Calculated properties

* niobium nitride (Nb$_5$N$_6$) (space group P6$_3$/mcm), +1% equibiaxial strain in (11$\bar{2}$0): DFT-PBE (remark: doubtful) density of states within about 0.4 eV of the Fermi level 0.292 states/eV per atom
* niobium vanadium oxide (NbVO$_5$) (space group Cm), +2.4% (010) biaxial strain, out-of-plane dimension fixed: DFT-PBEsol (remark: doubtful) shortest distance from V to its first shell of neighbours 1.588 Å
* ordered Si$_{0.5}$Ge$_{0.5}$ (space group Amm2), +2.4% equibiaxial strain in (100): DFT-r2SCAN computed smallest direct gap 0.481 eV
* Ga$_5$AlP$_4$As$_2$ (space group P3m1), +1.6% [11$\bar{2}$0] uniaxial strain, lateral dimensions fixed: DFT-PBEsol computed band gap 0.4 eV
* yttrium aluminum nitride (Y$_3$Al$_5$N$_8$) (space group Cm): DFT (LDA) computed smallest direct gap 2.483 eV
* lead titanium bromide (PbTiBr$_6$), ultrathin sheet: DFT (LDA) mean electron effective mass 2.85 m_e
* cubic spinel zinc indate, +0.5% equibiaxial strain in (001): HSE06@PBE computed smallest direct gap 2.614 eV
* CoAgCu$_2$ intermetallic (space group Pmm2), +0.8% uniaxial strain parallel to [001]: DFT (LDA) net magnetic moment 0.4 μB/atom
* GaSe (space group P-6m2), +1.2% uniaxial strain along [11-20]: PBE+D3(BJ) computed band gap 0.7 eV; vs experiment: unstrained GaSe (P-6m2): band gap 1.98 eV (modulated reflectance at room temperature)
* ordered ZnS$_{0.5}$Se$_{0.5}$ (space group P3m1), +1% equibiaxial strain in (0001): DFT-PBEsol strain normal to the (0001) plane -0.636 %
* 2H-indium arsenide: r2SCAN+D4 volume 28 Å³/atom; vs experiment: InAs (F-43m): volume 27.79 Å³/atom (diffraction)
* rhombohedral bismuth ferrite (space group R3c), -2% equibiaxial strain in (10$\bar{1}$0): PET-OMat-S (machine-learned potential) (remark: not the ground state) energy relative to the unstrained cell 5.431 meV/atom, mean in-plane stress, positive in tension -3.441 GPa
* Fe2Ni (space group I4/mmm), at 1.5 GPa: DFT-PBE lattice constant a 2.488 Å, lattice constant c 11.08 Å, density 8.248 g/cm³, mean distance to the nearest neighbour 2.488 Å, shortest distance from Ni to its first shell of neighbours 2.488 Å, longest distance from Ni to its first shell of neighbours 2.519 Å
* NaS (space group F-43m): TPSS density of states within about 0.2 eV of the Fermi level 3.032 states/eV per atom, mean Fermi velocity 1.156 10⁵ m/s
* scandium tantalate (space group Cmc2$_1$): revTPSS (remark: doubtful: it includes the strain energy of another functional's geometry) formation energy -3.0 eV/atom
* titanium dioxide (space group P4$_2$/nmc), external pressure of 4 GPa: DFT-PBEsol mean electron effective mass 0.67 m_e; vs experiment: TiO2 (anatase, I41/amd) at ambient pressure: electron mass 1 m_e (approximate)
* SrScCu$_{10}$ intermetallic (space group P6/mmm), +3% [0001] uniaxial strain, lateral dimensions fixed: PET-OMat-S (machine-learned potential) energy relative to the unstrained cell 6.905 meV/atom, uniaxial stress, positive in tension 4.765 GPa
* ordered In$_{0.75}$Ga$_{0.25}$Te$_{0.5}$Se$_{0.5}$, ultrathin sheet, +1% in-plane uniaxial strain perpendicular to the shortest lattice vector: DFT-PBEsol (remark: doubtful) ionization energy 5.6 eV
* gallium aluminum antimonide (Ga$_5$AlSb$_6$) (space group Pm): DFT (LDA) (remark: doubtful: the gap is so narrow that the bands may be inverted) hole mass (harmonic mean over directions) 0.049 m_e
* BiAlO3 (space group P63/mmc), on the lattice of YAlO3: HSE06@PBE computed band gap 2.4 eV
* GeBi$_4$Te$_7$ (space group P$\bar{3}$m1), external pressure of 2 GPa: DFT (LDA) mean electron effective mass 0.10 m_e; vs experiment: GeBi4Te7 (P-3m1): electron mass 0.27 m_e (conductivity mass, strongly degenerate n-type, reflectivity)
* chromium manganese selenide (Cr$_3$MnSe$_4$) (space group P2/m), +3.6% uniaxial strain parallel to [100]: DFT-HSE06 net magnetic moment 0.1 μB/atom
* wurtzite gallium phosphide (space group P6$_3$mc): GFN1-xTB (tight binding) shear modulus (Hill average) 37.84 GPa, Young's modulus (Hill average) 96.01 GPa, elastic constant C11 124.2 GPa, elastic constant C12 48.29 GPa, elastic constant C13 32.79 GPa, elastic constant C33 146.5 GPa; vs experiment: GaP (F-43m): Young's modulus 140 GPa; GaP (zincblende, F-43m): shear modulus 58 GPa (isotropic polycrystal average)
* cubic perovskite SrNbO$_3$ (space group Pm$\bar{3}$m), +1.2% equibiaxial strain in (001): DFT-PBEsol volume 13 Å³/atom; vs experiment: unstrained SrNbO3 (Pnma): volume 13.07 Å³/atom (diffraction)
* ZnGe$_2$Sn$_3$O$_6$ (space group P4mm): DFT (LDA) volume 15 Å³/atom
* cubic perovskite lead metastannate: DFT-HSE06 computed smallest direct gap 4.275 eV; vs experiment: PbSnO3 (Fd-3m): band gap 2.8 eV (powder, UV-vis diffuse reflectance)
* Au2Cu2In3Sn (space group Pmm2), -2% biaxial strain in the (010) plane: DFT-PBE volume 20 Å³/atom
* tungsten diselenide, ultrathin sheet: HSE06@PBE computed band gap 2.1 eV
* iron nickel boride (Fe$_7$NiB$_4$) (space group Amm2): DFT-PBE volume 9 Å³/atom
* Ni$_3$Pd$_3$Sn$_2$ intermetallic (space group Pmm2), constrained to the Ni$_3$Cu$_3$Sn$_2$ lattice: DFT-PBEsol density of states within about 0.2 eV of the Fermi level 0.474 states/eV per atom
* AgCuIn$_4$ intermetallic (space group I422): MACE-MPA-0 (machine-learned potential) formation energy 0.0 eV/atom
* ordered Hg$_{0.5}$Cd$_{0.5}$Se$_{0.5}$Te$_{0.5}$ (space group Pmm2): PET-OMat-S (machine-learned potential) volume 33 Å³/atom